Calculated properties

formula	symmetry	case	functional	remark	result	measured
moncheite (platinum ditelluride)	-	(10-10) face, film thickness 3.5 Å	PET-MAD-S 1.6 (machine-learned potential)	-	E<sub>surf</sub> 0.34 J/m2	-
SiC	Amm2	neutral Si vacancy (next to 3 C), under +3% of biaxial strain in the (001) plane (on the ordered crystal's own axes), 32-atom cell, Si-rich	PW91	doubtful: it includes the strain energy of another functional's geometry	E<sub>f</sub> 4.31 eV	-
AgCu<sub>2</sub>Sn	P2<sub>1</sub>/m	(010) face, film thickness 4.5 Å	revPBE	-	WF 4.16 eV	-
CoNiTi<sub>2</sub>O<sub>6</sub>	R3	-	GGA-PBEsol	-	mean atomic volume 9.9 Å3/atom	-
B3 aluminum arsenide	-	(110) face, film thickness 8.0 Å	MS2	-	electron affinity 4.17 eV	AlAs (zincblende, F-43m): electron affinity 3.5 eV (298 K)
Hf<sub>2</sub>Zr<sub>2</sub>WC<sub>5</sub>	R-3m	N substituting for C (next to 6 Zr), 20% N doping	r²SCAN	-	density of electronic states g(E) within roughly 0.4 eV on either side of the Fermi level 0.246 states/eV per atom	-
cubic copper diselenide	-	(001) face, film thickness 9.1 Å	LDA	-	density of electronic states g(E) within roughly 0.2 eV on either side of the Fermi level 0.645 states/eV per atom	-
Sb<sub>2</sub>Te<sub>3</sub> (antimony(III) telluride)	Pnma	nanosheet, 1L	PBE+D4	-	IP 4.78 eV	-
NaLiTaNbO6	R3	-	SCAN	-	conduction-band effective mass 1.28 m₀	-
PbCl2-type barium chloride	-	-	PBE+D3(BJ)	-	mean atomic volume 29.9 Å3/atom	volume 29.24 Å³/atom (diffraction)
AlCu	C2/m	(001) face, film thickness 4.3 Å	GGA-PBE	-	average nearest-neighbor distance 2.440 angstrom; slab thickness d between the centres of the outermost atoms 2.522 angstrom; minimum atomic pair distance r<sub>min</sub> 2.440 angstrom	-
In2GaP3	P3m1	(11-20) surface, 8.1 Å film	GGA-PBEsol	-	IP 5.28 eV	-